Calculated properties

Se (selenium) (space group P3₁21, no. 152), +0.5% uniaxial strain along [0001] by PBE+D3(BJ) => mean electron effective mass 0.09 electron masses
TiMoN₂ (space group P-3m1, no. 164), +3% uniaxial strain along [1-100] by MACE-MPA-0 (machine-learned potential) => volume 10.1 Å³ per atom
Ba2ZrTiO6 (space group P4mm), +2% uniaxial strain along [100] by PET-MAD-S 1.6 (machine-learned potential) => volume 14.1 Å³ per atom
Ga₃AlO₆ (space group Cm, no. 8), +3% biaxial strain in the (001) plane by DFT (PBE) (remark: doubtful) => hole mass (harmonic mean over directions) 0.913 m_e
In₅PAs₄ (space group Cm, no. 8) by r2SCAN meta-GGA => formation energy -0.39 eV per atom
LaBiTi₂O₆ (space group R32, no. 155) by RPBE => formation energy -2.53 eV per atom
LaYO₃ (lanthanum yttrium oxide) (space group P3m1, no. 156) by HSEsol => computed band gap 5.55 eV
TiMoCo (space group Ima2, no. 46) by DFT (PBEsol) => formation energy -0.19 eV per atom
Ba₂OsGaO₆ (space group Fm-3m, no. 225), on the lattice of Sr2OsGaO6 by r2SCAN meta-GGA => mean distance to the nearest neighbour 2.117 Å, mean distance from the Ba site to its 12 nearest neighbours 2.768 Å
HfZrO₄ (HZO) (space group Pmmn, no. 59), +1% biaxial strain in the (001) plane by DFT (PBEsol) => mean electron effective mass 0.86 electron masses
Ta₂O₅ (tantalum pentoxide) (space group Cmmm, no. 65), +1.6% biaxial strain in the (001) plane by HSE06@PBE => computed band gap 3.96 eV [experiment: unstrained Ta2O5 (Amm2): band gap = 4.0 eV (powder, diffuse reflectance)]
LaFeO₃ (lanthanum ferrite) (space group Pm-3m, no. 221) by DFT (PBEsol) => volume 11.0 Å³ per atom [experiment: LaFeO3 (Pnma): volume = 12.10 Å³/atom (50 K, diffraction)]
Ge₂Au₂Te₅ (space group P-3m1, no. 164) by rVV10 => lowest optical phonon at the zone centre (negative if imaginary) -43.56 cm⁻¹
cubic barium zirconate, started as P4mm by r2SCAN meta-GGA => volume 14.9 Å³ per atom [experiment: volume = 14.73 Å³/atom (diffraction)]
TiNbCu₆ (space group Pmm2, no. 25) by PET-OMAD-S (machine-learned potential) (remark: without LO-TO splitting) => highest zone-center phonon frequency 268 cm⁻¹
PbZn₂PAs (space group P4mm, no. 99) by DFT (PBEsol) => formation energy 0.05 eV per atom